Simulation summary

When SrFCl (P4/nmm) is measured, the volume is 19.74 Å³/atom (diffraction). Within PW91, matlockite-type SrFCl (P4/nmm, tetragonal) is found to have an atomic volume of 20.2 A^3/atom.
In experiments on TiH2 (Fm-3m) at ambient pressure, the volume is 7.42 Å³/atom (diffraction). delta-TiH2 (external pressure of 1.5 GPa) was studied in MACE-MPA-0 (machine-learned potential), where its atomic volume equals 7.0 A^3/atom.
Within PET-OMAD-S (machine-learned potential), orthorhombic MoAg (Cmmm, orthorhombic) (+1.5% [100] uniaxial strain) is found to have an atomic volume of 15.7 A^3/atom.
hexagonal La7Co3 (P63mc, hexagonal) was studied in DFT (r2SCAN), where its atomic volume equals 27.2 A^3/atom.
Within PBE+U, tetragonal Ni6PbO8 (I4/m, tetragonal) is found to have an atomic volume of 14.1 A^3/atom.
Within PET-OMAD-S (machine-learned potential), tetragonal MgReSbBi (I4/mmm, tetragonal) (external pressure of 3 GPa) is found to have an atomic volume of 21.1 A^3/atom.
When unstrained Fe (Im-3m) is measured, the volume is 11.78 Å³/atom (298 K, diffraction). bcc Fe (Im-3m, cubic) (biaxially strained by +3% in the (001) plane) was studied in DFT-LDA, where its atomic volume equals 10.7 A^3/atom.
Within GFN1-xTB (tight binding), trigonal Ga4N3P (P3m1, trigonal) (biaxially strained by -1.5% in the (10-10) plane) is found to have an atomic volume of 15.3 A^3/atom.
orthorhombic ordered Ge0.0625Si0.9375 (Amm2, orthorhombic) was studied in PET-OMAD-S (machine-learned potential), where its atomic volume equals 20.2 A^3/atom.
rhombohedral ScGaSe2Te (R3m, rhombohedral) was studied in PBE+D3(BJ), where its atomic volume equals 24.2 A^3/atom.
orthorhombic WRuIr2O8 (Cmmm, orthorhombic) (biaxially strained by -0.5% in the (010) plane) was studied in DFT (PBE), where its atomic volume equals 11.1 A^3/atom.
Within PET-OMAD-S (machine-learned potential), tetragonal YGa2AlN4 (I-4m2, tetragonal) is found to have an atomic volume of 10.7 A^3/atom.
T′-phase Sm2CuO4 was studied in MACE-MPA-0 (machine-learned potential), where its atomic volume equals 13.4 A^3/atom.
rhombohedral ScInY2O6 (R3, rhombohedral) (biaxially strained by -3% in the (10-10) plane) was studied in DFT (PBEsol), where its atomic volume equals 12.7 A^3/atom.
Within MACE-MPA-0+D3(BJ) (machine-learned potential), trigonal Ga6AsN5 (P31m, trigonal) (biaxially strained by +2.4% in the (0001) plane) is found to have an atomic volume of 13.4 A^3/atom.
Within DFT (PBE), trigonal ordered GaAs0.5Sb0.5 (P3m1, trigonal) (biaxially strained by +3% in the (0001) plane) is found to have an atomic volume of 28.2 A^3/atom.
When unstrained Al (Fm-3m) is measured, the volume is 16.60 Å³/atom (diffraction). hcp Al (P63/mmc) (+0.5% biaxial strain in the (0001) plane) was studied in EAM (force field), where its atomic volume equals 17.2 A^3/atom.
monoclinic La4YLuO9 (Cm, monoclinic) (biaxially strained by +0.5% in the (100) plane) was studied in MACE-MPA-0 (machine-learned potential), where its atomic volume equals 15.7 A^3/atom.
Within PBEsol+D3, BeSe (P63/mmc) is found to have an atomic volume of 14.2 A^3/atom.
Measurements on unstrained Rb2Sn2O3 (R-3m) find a volume of 23.07 Å³/atom (diffraction). Within DFT (PBE), rhombohedral Rb2Sn2O3 (R-3m, rhombohedral) (biaxially strained by +1% in the (0001) plane) is found to have an atomic volume of 25.1 A^3/atom.
Within DFT (PBEsol), tetragonal Sr2TiZrO6 (P4/mmm, tetragonal) (external pressure of 3 GPa) is found to have an atomic volume of 12.8 A^3/atom.
Within DFT (PBEsol), monoclinic ordered Cd0.5Zn0.5O (Cm, monoclinic) (starting from monoclinic Cm structure 2) is found to have an atomic volume of 13.9 A^3/atom.
Experiment gives TiZn3 (Pm-3m) a volume of 15.20 Å³/atom (diffraction). L12 TiZn3 was studied in DFT (r2SCAN), where its atomic volume equals 14.6 A^3/atom.
Experiment gives ZrGeO4 (I41/a) a volume of 10.41 Å³/atom (diffraction). tetragonal ZrGeO4 (I-4m2, tetragonal) was studied in DFT (PBE), where its atomic volume equals 12.8 A^3/atom.
Within DFT (PBE), VSi (Cmmm) is found to have an atomic volume of 13.0 A^3/atom.
Within DFT (PBEsol), Al4SiO8 (C2/m) (at 1.5 GPa) is found to have an atomic volume of 9.5 A^3/atom.
In experiments on unstrained BaTiO3 (R3m), the volume is 12.84 Å³/atom (diffraction). rhombohedral BaTiO3 (R3m) (-0.5% uniaxial strain along [0001]) was studied in rigid-ion Morse (force field) (remark: doubtful), where its atomic volume equals 12.8 A^3/atom.
Within WC, BaPbH6 (R-3m) (at 4 GPa) is found to have an atomic volume of 11.9 A^3/atom.
Within DFT (PBE), PdPt2Ni (Pmmm) (-3.6% uniaxial strain along [010]) is found to have an atomic volume of 14.4 A^3/atom.
In experiments on Pt (Fm-3m), the volume is 15.08 Å³/atom (diffraction). Within DFT (r2SCAN), Pt (Fm-3m) is found to have an atomic volume of 15.4 A^3/atom.
Within PET-OMat-S (machine-learned potential), orthorhombic IrPtGe2 (Pmn21, orthorhombic) is found to have an atomic volume of 16.4 A^3/atom.
trigonal Ge2SbInSe5 (P3m1, trigonal) was studied in rVV10, where its atomic volume equals 25.9 A^3/atom.